Simulation summary

[GFN1-xTB (tight binding)] Al2In3P3As2 in R3m, #160, P = 3 GPa (remark: without LO-TO splitting): top optical phonon = 426 cm⁻¹
[GFN1-xTB (tight binding)] Al4NP2As in R3m, #160 (remark: without LO-TO splitting): top optical phonon = 561 cm⁻¹
[SG4] Al2Pt5La in I4/mmm, #139 (remark: without LO-TO splitting): top optical phonon = 349 cm⁻¹
[DFT-PBEsol] BaCaBeSb2 in Cmc21 (remark: without LO-TO splitting): top optical phonon = 366 cm⁻¹
[DFT-PBEsol] Sn7Sb in I-42m, #121, fixed Sn7Ge cell (remark: without LO-TO splitting): top optical phonon = 154 cm⁻¹
[DFT-PBEsol] Pd2Cd3 in P-3m1 (remark: without LO-TO splitting): top optical phonon = 185 cm⁻¹
[DFT-HSE06] Mg2CdO3 in P3m1, #156 (remark: without LO-TO splitting): top optical phonon = 627 cm⁻¹
[DFT-HSE06] TiScN2 in R-3m, #166 (remark: without LO-TO splitting): top optical phonon = 647 cm⁻¹
[bond-order (force field)] wurtzite ZnTe in P6_3mc, #186, +3% equibiaxial strain in (11-20) (remark: without LO-TO splitting): top optical phonon = 234 cm⁻¹ [measured: unstrained ZnTe (zinc blende, F-43m): highest zone-centre phonon 177 cm⁻¹ (single crystal, 300 K, off-resonance Raman)]
[DFT-r2SCAN] PtRu3La2 in R-3m, #166, fixed La2Ru3Co cell (remark: without LO-TO splitting): top optical phonon = 240 cm⁻¹
[DFT-PBEsol] CdSiP2 in I-42d, #122, +2.4% uniaxial strain parallel to [110] (remark: without LO-TO splitting): top optical phonon = 473 cm⁻¹
[HSE12] Pt3Mg2Ca in P4/mmm, #123 (remark: without LO-TO splitting): top optical phonon = 324 cm⁻¹
[DFT-r2SCAN] BaTaNbO6 in Cm (remark: without LO-TO splitting): top optical phonon = 850 cm⁻¹
[DFT-PBEsol] Ga5IrZr3 in P-62m, #189 (remark: without LO-TO splitting): top optical phonon = 236 cm⁻¹
[rVV10] PbP in C2/m, #12 (remark: without LO-TO splitting): top optical phonon = 431 cm⁻¹
[DFT-PBEsol] Al4SrO7 in C2/c, #15, +2% uniaxial deformation along [010], cell otherwise fixed (remark: without LO-TO splitting): top optical phonon = 914 cm⁻¹
[DFT-PBEsol] Sr2Pt2InSi in P4mm (remark: without LO-TO splitting): top optical phonon = 275 cm⁻¹
[DFT-HSE06] RhIrSr in Imma, #74 (remark: without LO-TO splitting): top optical phonon = 202 cm⁻¹
[DFT-r2SCAN] HgCd2MgTe4 in I-42m, #121 (remark: without LO-TO splitting): top optical phonon = 247 cm⁻¹
[DFT-PBEsol] SnZrBa2O6 in Fm-3m, #225 (remark: without LO-TO splitting): top optical phonon = 771 cm⁻¹
[MACE-MPA-0 (machine-learned potential)] Hf5Te in C2/m, #12 (remark: doubtful: it relaxed to a cell whose proportions differ from the given one's by over 8%; without LO-TO splitting): top optical phonon = 108 cm⁻¹
[DFT-r2SCAN] Sr2CrNbO6 in C2/m, at 2 GPa (remark: not the ground state; without LO-TO splitting): top optical phonon = 840 cm⁻¹
[DFT-HSE06] SnBaF6 in Cmme, #67 (remark: without LO-TO splitting): top optical phonon = 555 cm⁻¹
[DFT-PBEsol] Ga2CS in I-42d, #122, -2.4% equibiaxial strain in (100) (remark: without LO-TO splitting): top optical phonon = 712 cm⁻¹
[DFT-PBEsol] Mg2PbSiBi4 in I-4, #82 (remark: without LO-TO splitting): top optical phonon = 292 cm⁻¹
[DFT-r2SCAN] perovskite ScYO3 (remark: without LO-TO splitting): top optical phonon = 667 cm⁻¹
[DFT-HSE06] AuRb5O2Te in P4/mmm, #123 (remark: without LO-TO splitting): top optical phonon = 587 cm⁻¹
[DFT-HSE06] In4Ag2Ni in R-3m, #166 (remark: without LO-TO splitting): top optical phonon = 211 cm⁻¹
[DFT-PBEsol] ordered Sn0.25Si0.25Ge0.5 in Pm, #6, +2% uniaxial strain parallel to [010] (remark: without LO-TO splitting): top optical phonon = 373 cm⁻¹
[DFT-HSE06] Bi2Mg6N in Fm-3m, #225 (remark: without LO-TO splitting): top optical phonon = 405 cm⁻¹
[HSE06+D3(BJ)] Sn2ZrS3Se3 in P3m1, #156, +1% equibiaxial strain in (0001) (remark: without LO-TO splitting): top optical phonon = 340 cm⁻¹
[SevenNet-l3i5 (machine-learned potential)] GaInCu2Se2S2 in Fmm2, #42 (remark: without LO-TO splitting): top optical phonon = 296 cm⁻¹